Calculated properties

the filled beta-manganese Mo3Co2N(110) surface (top layer Mo, then Mo2N2 and, on the other side, top layer 2 Mo, then Co2N) was studied in DFT (r2SCAN), where its mean surface energy γ equals 2.90 J/m² and its mean tensile surface stress τ (in-plane average) equals 1.8 N/m. Within DFT (r2SCAN), the half-Heusler HfRhSb(111) surface (top layer Sb, then Rh, from the bulk band edges) is found to have an ionization potential (IP) of 4.9 eV. Within DFT (r2SCAN), the Rh_Zn + Zn_Rh antisite pair in La3Rh7Zn2 (R-3m, rhombohedral) (charge: 0) is found to have a formation energy of a close antisite pair of 0.74 eV. Within DFT (r2SCAN), a neutral Ca vacancy in Ca3TeO6 (P21/c) (site 2a at 0 0 0, Ca-rich) is found to have an unrelaxed defect formation energy of 11.12 eV. Sm on Pb's site in Pb2Ti3O8 (C2/m) (in the growth that favours it most) was studied in r²SCAN+rVV10 with HSE06 band edges (remark: further charges may be stable), where its defect formation energy with E_F halfway between the VBM and CBM equals -0.12 eV. Gallium substituting for germanium (Ga(Ge)) in ordered GeSe0.75S0.25 (P-1, triclinic) (atomic position 2i: 0.24, 0.87, 0.38) was studied in hybrid DFT (HSE06) (remark: further charges may be stable), where its (+1/−1) charge transition level above the VBM equals 0.48 eV and its (+1/−1) charge transition level below the CBM equals 0.98 eV. Within r²SCAN+rVV10, the C24H28B2CaN16O2(10-1) surface (P-1, triclinic) (top layer H, then H and HN) is found to have a direction-averaged surface stress (tensile positive) of 0.1 N/m. the AgF(10-10) surface (P6_3/mmc, hexagonal) (top layer half a layer of F, then Ag) was studied in DFT (r2SCAN), where its outward relaxation of surface F atoms relative to the slab center equals -0.38 Å. Within DFT (r2SCAN), the (100) face of linnaeite (Co3S4) (top layer half a layer of Co, then 2 S, from the bulk band edges) is found to have an ionization potential (IP) of 5.8 eV. V on Mg's site in BiMgVO5 (P21/c) was studied in hybrid DFT (HSE06) (remark: further charges may be stable), where its (+3/+2) charge transition level above the VBM equals 0.71 eV, its (+3/+2) charge transition level below the CBM equals 3.69 eV, its (+2/+1) charge transition level above the VBM equals 1.67 eV, its (+2/+1) charge transition level below the CBM equals 2.73 eV, its (+1/0) charge transition level above the VBM equals 3.44 eV and its (+1/0) charge transition level below the CBM equals 0.96 eV. the Ba3(CO3)Cl4(011) surface (Pnma, orthorhombic) (top layer 2 Cl, then Ba, from the bulk band edges) was studied in hybrid DFT (HSE06), where its ionization potential (IP) equals 7.6 eV. Within DFT (r2SCAN), Bi4Si3O12 (I-43d, cubic) is found to have a calculated energy gap of 4.6 eV. When it is measured, the optical gap is 4.35 eV (single crystal, transmission cut-off wavelength). Within DFT (r2SCAN), a statistically disordered mixed crystal of Ru0.033Y0.967N (Fm-3m, cubic) is found to have a ΔE_f of -1.9 eV per atom. Titanium substituting for gallium (Ti(Ga)) in wurtzite GaN (P6_3mc, hexagonal) (under the most favorable growth conditions for the defect) was studied in r²SCAN with HSE06 band edges (remark: further charges may be stable), where its defect formation energy with E_F halfway between the VBM and CBM equals 0.47 eV. Within DFT (r2SCAN), the (10-10) face of lithium niobite (LiNbO2) (top layer Nb (out of NbO2), then 2 O (out of NbO2) and 2 Li) is found to have an E_surf of 1.9 J/m². Within r²SCAN with HSE06 band edges, the oxygen self-interstitial (O(i)) in ZnO (P6_3mc, hexagonal) is found to have a (+1/0) charge transition level above the VBM of 0.87 eV and a (+1/0) charge transition level below the CBM of 1.56 eV.